Volume: calculated and measured

KEuS2 (R-3m)
- calculated, PBE: 27.7 Å³/atom
- calculated, r2SCAN: 27.38 Å³/atom
- calculated, r2SCAN+rVV10: 26.87 Å³/atom
- expt.: 26.45 Å³/atom (302 K, diffraction)

double perovskite Ba2MnMoO6 (Fm-3m)
- calculated, r2SCAN+U: 13.79 Å³/atom
- calculated, HSE06: 13.65 Å³/atom
- calculated, PBE: 13.84 Å³/atom
- calculated, r2SCAN: 13.7 Å³/atom
- calculated, MACE-MPA-0 (machine-learned potential): 14.47 Å³/atom
- expt.: 13.62 Å³/atom (diffraction)

KSbSe2 (P-1)
- calculated, LDA: 28.09 Å³/atom
- calculated, HSE06: 33.79 Å³/atom
- calculated, PBE0: 33.7 Å³/atom
- calculated, r2SCAN: 31.58 Å³/atom
- calculated, PBEsol: 30.03 Å³/atom
- expt.: 30.48 Å³/atom (diffraction)

C8H4B2S6 (P21/c)
- calculated, r2SCAN+rVV10: 14.71 Å³/atom
- expt.: 15.02 Å³/atom (173 K, diffraction)

rock-salt RbF (Fm-3m)
- calculated, PBE: 23.66 Å³/atom
- calculated, PBE0: 22.98 Å³/atom
- calculated, PBEsol: 22.06 Å³/atom
- calculated, PET-MAD-S 1.6 (machine-learned potential): 22.22 Å³/atom
- calculated, HSE06: 23.03 Å³/atom
- expt.: 22.43 Å³/atom (diffraction)

Ni(BrO4)2·6H2O (P-3)
- calculated, r2SCAN+rVV10: 8.95 Å³/atom
- expt.: 9.55 Å³/atom (diffraction)

NdZn11 (I41/amd)
- calculated, r2SCAN: 15.5 Å³/atom
- expt.: 16.07 Å³/atom (diffraction)

Ca3Be2(HPO4)2(PO4)2·4H2O (P-1)
- calculated, r2SCAN: 9.79 Å³/atom
- expt.: 9.86 Å³/atom (diffraction)

K3Pt2O4 (Cmcm)
- calculated, r2SCAN: 17.99 Å³/atom
- expt.: 18.21 Å³/atom (diffraction)

Sm2Ti2O5S2 (I4/mmm)
- calculated, PBE0: 15.17 Å³/atom
- calculated, revTPSS: 15.35 Å³/atom
- calculated, r2SCAN: 15.31 Å³/atom
- calculated, PBE: 15.54 Å³/atom
- calculated, LDA: 14.62 Å³/atom
- expt.: 15.22 Å³/atom (diffraction)

Na3ScBr6 (P-31c)
- calculated, PBEsol: 29.65 Å³/atom
- calculated, HSE06: 30.73 Å³/atom
- calculated, PBE: 31.37 Å³/atom
- calculated, r2SCAN: 29.96 Å³/atom
- calculated, r2SCAN+rVV10: 29.01 Å³/atom
- expt.: 29.78 Å³/atom (diffraction)

TlBiP2S6 (P21)
- calculated, HSE06+D3: 23.55 Å³/atom
- calculated, r2SCAN+rVV10: 23.82 Å³/atom
- calculated, PBE: 26.04 Å³/atom
- calculated, r2SCAN: 24.96 Å³/atom
- expt.: 23.81 Å³/atom (273 K, diffraction)